DFT results

* Hf2TiS6 (P-3m1, #164): vdW-DF-cx computed smallest valence-to-conduction band gap at the same k-point 0.431 eV
* Hg2SnGeP4 (I-4, #82): r2SCAN meta-GGA min. optical phonon freq. at Γ (imag. as negative) 37.78 cm-1
* NaCsSeO4 (I-4, #82): r2SCAN meta-GGA formation energy from the elements -1.50 eV/atom
* Al5P2As2N (R3m): r2SCAN meta-GGA hole effective mass (harmonic mean over directions) 0.335 m0
* RbLiCl2 (P4/nmm, #129), +2.4% uniaxial strain along [001], other dimensions held: DD-r2SCANH+SOC computed smallest valence-to-conduction band gap at the same k-point 8.608 eV
* SiSeS (P2_1, #4): HSE06+D3 mean separation ⟨d⟩ between sulfur and its 2 closest neighbors 2.134 Å, mean separation ⟨d⟩ between selenium and its 2 closest neighbors 2.270 Å
* Ag2HgSnS2Se2 (C2, #5): r2SCAN meta-GGA atomic volume 26.3 A^3/atom
* NiAu2Zn (I-4m2, #119): HSEsol computed E_gap 0.00 eV
* 8H-SiC, +3% uniaxial strain along [0001]: Vashishta (force field) atomic volume 10.5 A^3/atom [measured: unstrained SiC (8-layer polytype, P63mc): volume 10.34 Å³/atom (diffraction)]
* HgSbP (Cm, #8): optB88-vdW computed E_gap 0.00 eV
* TaNbSn (I4mm, #107): HSE06 hybrid DFT (remark: doubtful: it includes the strain energy of another functional's geometry) formation energy from the elements -0.18 eV/atom
* W2Mo2Se5Te3 (P3m1, #156): HSE06 hybrid DFT computed smallest valence-to-conduction band gap at the same k-point 1.131 eV, hole effective mass (harmonic mean over directions) 1.078 m0
* Pt5AlSn (P4/mmm): HSE06 hybrid DFT bulk modulus 201 GPa
* TiTa2WN4 (P3m1): r2SCAN meta-GGA atomic volume 10.4 A^3/atom
* CaWO4 (P2/c), -1.6% biaxial strain in the (100) plane: r2SCAN meta-GGA (remark: without LO-TO splitting) highest-frequency Γ mode without LO–TO splitting 914 cm-1 [measured: unstrained CaWO4 (I41/a): highest zone-centre phonon 911 cm⁻¹ (room-temperature Raman scattering)]
* W3Fe5 (P4/mmm, #123), at 4.5 GPa: DFT (PBEsol) magnetization M 1.11 μB/atom
* Te (P3121), -0.5% uniaxial strain along [0001]: PBEsol+D3(BJ) (remark: doubtful: it relaxed to a cell whose proportions differ from the given one's by over 8%) elastic strain energy 0.134 meV/atom, tension-positive uniaxial stress -0.278 GPa
* Sr2OsH6 (Fm-3m): r2SCAN+D3(BJ)-ATM direction-averaged optical dielectric constant 4.004, mean long-wavelength refractive index 2.001, signed birefringence (nε − nω) 0.000
* Li6Au2IBr3 (C2, #5): r2SCAN meta-GGA direction-averaged optical dielectric constant 4.805, mean long-wavelength refractive index 2.192
* CsKZnSiTe4 (I222, #23): DFT-LDA hole effective mass (harmonic mean over directions) 0.473 m0, VRH shear modulus G 11.71 GPa, isotropic Young's modulus in the Voigt–Reuss–Hill (VRH) scheme 30.20 GPa, frequency of the highest optical mode at Γ in the computed cell 351.4 cm-1, mixing energy relative to Cs2ZnSiTe4 and K2ZnSiTe4 in the I-42m structure 11.71 meV/atom, VRH Poisson's ratio 0.290
* Sc4AlC2Sb (P-6m2, #187): DFT (PBEsol) (remark: without LO-TO splitting) highest-frequency Γ mode without LO–TO splitting 541 cm-1
* MgHgTe2 (P-4m2): RPA@r2SCAN mixing energy relative to HgTe and MgTe in the F-43m structure 14.45 meV/atom
* Co2AlGe2 (P-3m1, #164), +2% biaxial strain in the (0001) plane, other dimensions held: HSEsol+SOC D(E) averaged from about 0.2 eV below to about 0.2 eV above EF 0.260 states/eV per atom, elastic strain energy 9.903 meV/atom, half-trace of the in-plane stress tensor (compression negative) 5.785 GPa
* AgAlGeO4 (I-4, #82): AFQMC cohesive energy 5.081 eV/atom